r²SCAN run on copper monochloride (space group Fm-3m) finished: magnetic moment = 0.00 μB per atom
r²SCAN run on ThOsSi (space group P4/nmm) finished: volume = 20.8 A^3/atom
r2SCAN+U run on caesium lithium molybdate (space group P3) finished: volume = 19.8 A^3/atom
r2SCAN+rVV10 run on Y2RuSi3 (space group P6/mmm) finished: ωp (maximum over directions) = 3.74 eV, difference between the maximum and minimum plasma frequencies = 1.23 eV
r²SCAN run on potassium iodate (space group Pna21) finished: dh = 25.3 pC/N, lowest principal piezoelectric d coefficient (E ∥ polar axis) = -13.5 pC/N, max. piezoelectric shear coefficient d_shear = 30.9 pC/N, maximum thickness-shear electromechanical coupling coefficient k² = 7.8 %
PBEsol run on HfB12 (space group Fm-3m) finished: D_calc = 5.16 g/cm3, DOS(EF) = 0.10 per eV per atom
r²SCAN run on TlIn3Br4 (space group Pmmn) finished: effective mass of electrons = 0.28 mₑ
r²SCAN run on ZrTi6Nb (space group R3m) finished: volume = 18.4 A^3/atom
r²SCAN run on AgScSe2 (space group P-421m) finished: volume = 21.9 A^3/atom
r2SCAN, for the best-conducting or the mean polarisation run on NaB2P2 (space group Pmm2) finished: lowest plasmon energy for the most conductive or the average polarisation = 2.21 eV
isotropic Eliashberg theory in PBEsol run on LiLuHg2 (space group Fm-3m) finished: isotropic Eliashberg Tc = 1.8 K
r²SCAN run on LuHfC2 (space group R-3m) finished: D_calc = 11.70 g/cm3, energy relative to competing phases = 109 meV per atom, crystal binding energy relative to isolated atoms = 7.17 eV per atom, DOS(EF) = 0.42 per eV per atom
r2SCAN+rVV10 run on Sc3Hf2Se6 (space group C2/m) finished: calculated VBM–CBM gap = 0.00 eV
r²SCAN run on Re4RuAl2 (space group I4/mmm) finished: D_calc = 15.05 g/cm3, energy relative to competing phases = 72 meV per atom, crystal binding energy relative to isolated atoms = 6.51 eV per atom, DOS(EF) = 0.57 per eV per atom
r²SCAN run on SmCuGe (space group P63/mmc) finished: D_calc = 7.90 g/cm3, energy relative to competing phases = -66 meV per atom, DOS(EF) = 0.30 per eV per atom
r²SCAN run on CsN3 (space group C2/m) finished: volume = 21.2 A^3/atom
r²SCAN run on NaBa3Ge4 (space group Pmm2) finished: D_calc = 4.77 g/cm3, energy relative to competing phases = 44 meV per atom, crystal binding energy relative to isolated atoms = 3.42 eV per atom, DOS(EF) = 0.31 per eV per atom
rev-vdW-DF2 run on In2SbP (space group R3m) finished: D_calc = 5.17 g/cm3, energy relative to competing phases = 57 meV per atom, DOS(EF) = 0.06 per eV per atom
r²SCAN run on CaCo2Ga9 (space group P6/mmm) finished: magnetic moment = 0.00 μB per atom
anisotropic Eliashberg theory in PBEsol run on YPd2Al3 (space group P6/mmm) finished: Tc obtained by solving the anisotropic Eliashberg equations = 0.7 K
HSE06 run on CsTl2TaSe4 (space group I-42m) finished: calculated smallest direct gap = 3.07 eV
HSE06 run on AcGaO3 (space group Cmcm) finished: calculated smallest direct gap = 4.16 eV, D_calc = 7.14 g/cm3, energy relative to competing phases = 62 meV per atom
HSE06 run on Li4ZnWN4 (space group Pmmn) finished: calculated smallest direct gap = 4.33 eV, calculated Eg^SOC = 4.19 eV
r²SCAN run on rubidium monouranate (space group I4/mmm) finished: E_f = -2.84 eV per atom [observed: formation enthalpy -1922.7 kJ/mol (298.15 K, solution calorimetry)]
r²SCAN run on Y2PtZn (space group Fm-3m) finished: energy relative to competing phases = 41 meV per atom, DOS(EF) = 0.45 per eV per atom
r²SCAN run on rubidium dititanate (space group C2/m) finished: temperature derivative of the energy gap near 300 K at constant lattice parameters, from r2SCAN lattice dynamics = -0.695 meV/K
HSE06 run on lithium metavanadate (space group R3c) finished: calculated smallest direct gap = 4.06 eV [observed: LiVO3 (C2/c): band gap 3.1 eV (powder, 295 K, diffuse reflectance)]
r²SCAN run on Na7Zn3Cl13 (space group P63) (remark: without LO-TO splitting) finished: top zone-centre optical mode = 320 cm-1
r²SCAN run on Li2NiRu3Si2 (space group R-3m) finished: D_calc = 7.56 g/cm3, crystal binding energy relative to isolated atoms = 4.81 eV per atom, DOS(EF) = 0.637 per eV per atom
r2SCAN+rVV10 run on Mn3SeS2 (space group P63/mmc) finished: D_calc = 4.79 g/cm3, energy relative to competing phases = 15 meV per atom, crystal binding energy relative to isolated atoms = 4.24 eV per atom
r²SCAN run on LuAuGe (space group P63mc) finished: spin polarization of the current (negative for minority spin) = 0.0 %, minimum plasma energy ħω_p over all directions = 0.97 eV, ωp (maximum over directions) = 1.47 eV, product of bulk resistivity and electron mean free path = 123.4 10⁻¹⁶ Ω m², ρλ along the best axis = 103.7 10⁻¹⁶ Ω m², resistivity scaling figure of merit ρ0 × λ (worst axis) = 198.5 10⁻¹⁶ Ω m²
r²SCAN run on MgAs (space group Fm-3m) finished: volume = 20.6 A^3/atom